A (10-10)-oriented surface of ScAl₂ in P6₃/mmc (d_slab = 9.2 Å) was studied in optB88-vdW (remark: doubtful: it includes the strain energy of another functional's geometry), where its surface energy γ equals 1.42 J/m^2.
Co₂Pt₂Cu₃ in C2/m was studied in EAM (force field), where its bulk modulus equals 169 GPa.
Within r2SCAN, a neutral missing Co atom in V₆MnCo in P4/mmm (32-atom supercell, referenced to the pure elements) is found to have an energy of formation of 3.80 eV.
Within r2SCAN, MgPd₇Sb₂As₂ in C2/m is found to have a density of states within about 0.4 eV of the Fermi energy of 0.422 states/eV per atom.
A neutral Sr-on-La antisite (site 2 of 3) in SrLa3Au4 in P4/mmm (32-atom cell, from the pure elements) was studied in HSE06 (remark: doubtful: it includes the strain energy of another functional's geometry), where its energy of formation equals 0.17 eV.
The (11-20) surface of Ru3Rh3Co2 in R-3m (6.6 Å film) was studied in PBEsol, where its workfunction equals 4.54 eV.
Ta2Mn2NbNi in C2/m was studied in PBEsol, where its computed bandgap energy equals 0.00 eV.
Ag substituting for Ni in Co4NiSi5 in P4/m (1 in 4) was studied in r2SCAN (remark: doubtful: the cells may differ in a second way, such as a distortion that only some of them made, so their differences needn't come from the stated change), where its unit-cell parameter a equals 6.391 Å, its c lattice constant equals 2.640 Å, its mean distance between the dopant and its 14 nearest neighbours equals 2.685 Å and its relative change in mean atomic volume equals 2.251 %.
Within HSE06, Sn₂SiGe₃Se₁₂ in P1 is found to have a mean atomic volume of 29.3 Å3/atom.
Within HSE12s, a (11-20)-oriented surface of Co₂Ag₃Cu in P3m1 (d_slab = 5.4 Å) is found to have a density of states within about 0.2 eV of the Fermi energy of 0.247 states/eV per atom, a near-EF spin polarization of -5.82 % and a highest spin moment of any atom of 2.041 μ_B.
Within r2SCAN, DyCuOSe in P4/nmm (remark: not the ground state) is found to have a density of states within about 0.2 eV of the Fermi energy of 1.307 states/eV per atom, a near-EF spin polarization of -89.97 % and a highest spin moment of any atom of 4.808 μ_B.
La₂Ni₂Ga in C2/c was studied in PET-OMat-S (machine-learned potential), where its heat of formation equals -0.48 eV per atom.
Sb at the Cd position in Cu₂CdSiS₂Se₂ in C2 (1/4 substitution) was studied in PET-OMat-S+D3(BJ) (machine-learned potential), where its ΔE_sub equals 2.01 eV.
Experimentally, Cd2ZnSe3 (alloy, P63mc) has a band gap of 1.99 eV (295 K, photoluminescence). Cd₂ZnSe₃ in Cmc2₁ was studied in HSE12, where its computed Eg^dir equals 2.060 eV.
Experimentally, YAuSi (P63mc) has a volume of 20.03 Å³/atom (diffraction). Within r2SCAN+SOC, YAuSi in P-6m2 is found to have a mean atomic volume of 20.7 Å3/atom.
Within HSE06, Sn at the Ga position (site 2 of 4) in InGa₄AlP₆ in Pmm2 (1/8 substitution) (remark: doubtful: it includes the strain energy of another functional's geometry) is found to have a ΔE_sub of 2.23 eV.
Within HSE06, a (110)-oriented surface of ordered W₀.₅Mo₀.₅Si in P4mm (d_slab = 11.2 Å) (remark: doubtful: it includes the strain energy of another functional's geometry) is found to have a surface energy γ of 2.49 J/m^2.
Within rVV10, a free-standing 2D crystal of CaMgP₂Se₆ in R3 (layer number N = 1) is found to have a valence band maximum below the vacuum level of 6.26 eV.
Within PBEsol, N at the O position in Ba₂CdPoO₆ in Fm-3m (1/24 substitution) is found to have a computed E_LUMO − E_HOMO of 0.000 eV.
Ta₂NbW₅ in P2/m was studied in r2SCAN, where its heat of formation equals -0.07 eV per atom.
Within WC, neutral antisite S on the Ti sublattice in a sheet of titanium trisulfide (TiS₃) (32-atom cell, Ti-rich growth conditions) (remark: doubtful: it includes the strain energy of another functional's geometry) is found to have an energy of formation of 7.74 eV.
In experiments on SrY2O4 (Pnma), the shear modulus is 64 GPa (polycrystal, 99% dense, ultrasonic pulse-echo), the Young's modulus is 162 GPa (polycrystal, 99% dense, ultrasonic pulse-echo), the longitudinal speed of sound is 6.175 km/s (polycrystal, 99% dense, ultrasonic pulse-echo), the transverse speed of sound is 3.479 km/s (polycrystal, 99% dense, ultrasonic pulse-echo) and the Debye temperature is 471 K (ceramic, from elastic constants, ultrasonic pulse-echo). strontium yttrium oxide (SrY₂O₄) in Cmcm was studied in PBEsol, where its G_VRH equals 61.88 GPa, its aggregate Young's modulus Y (VRH) equals 159.8 GPa, its Poisson's ratio (Hill) equals 0.292, its speed of sound (longitudinal, polycrystalline) equals 6.267 km s⁻¹, its shear sound speed (polycrystalline) equals 3.399 km s⁻¹ and its Debye characteristic temperature from elastic data equals 462.1 K.
A (100)-oriented surface of MgZn₂SSe₂ in I-4m2 (d_slab = 7.9 Å) was studied in HSE03, where its computed Eg^dir equals 3.084 eV.
Within r2SCAN+D3(BJ)-ATM, N at the O position (site 1 of 4) in α-copper pyroarsenate (1/28 substitution) (remark: not the ground state) is found to have a cell spin magnetic moment of 9 μ_B and a highest spin moment of any atom of 0.804 μ_B.
S at the Se position (site 3 of 3) in SbSe in P-3m1 (1/24 substitution) was studied in HSE06+D3(BJ), where its computed E_LUMO − E_HOMO equals 0.000 eV.
Within r2SCAN, Al substituting for Pt in PtAg3 in Pm-3m (1 in 8) is found to have a density of states within about 0.4 eV of the Fermi energy of 0.250 states/eV per atom.
Within PET-OMat-S (machine-learned potential), Ag at the Be position in zinc-blende beryllium selenide (1/27 substitution) is found to have a ΔE_sub of 2.25 eV.
Within HSE06, NaLiZnSe₂ in C2/m is found to have a computed Eg^dir of 2.765 eV.
Within N12-SX, a (100)-oriented surface of In₃Al₂PAs₄ in Imm2 (d_slab = 6.2 Å) is found to have a valence band maximum below the vacuum level of 5.34 eV.
Within HSE06, a (10-10)-oriented surface of cesium dibromoiodide (CsIBr₂) in R-3m (d_slab = 14.8 Å) is found to have a surface energy γ of 0.07 J/m^2.
Within PBEsol, the (110) surface of Mg4In3Ga in P4/mmm (4.5 Å film) (remark: doubtful) is found to have a density of states within about 0.2 eV of the Fermi energy of 0.371 states/eV per atom.
Within MS1, ordered PtSe₁.₂Te₀.₈ in P3m1 is found to have a density of states within about 0.4 eV of the Fermi energy of 0.311 states/eV per atom.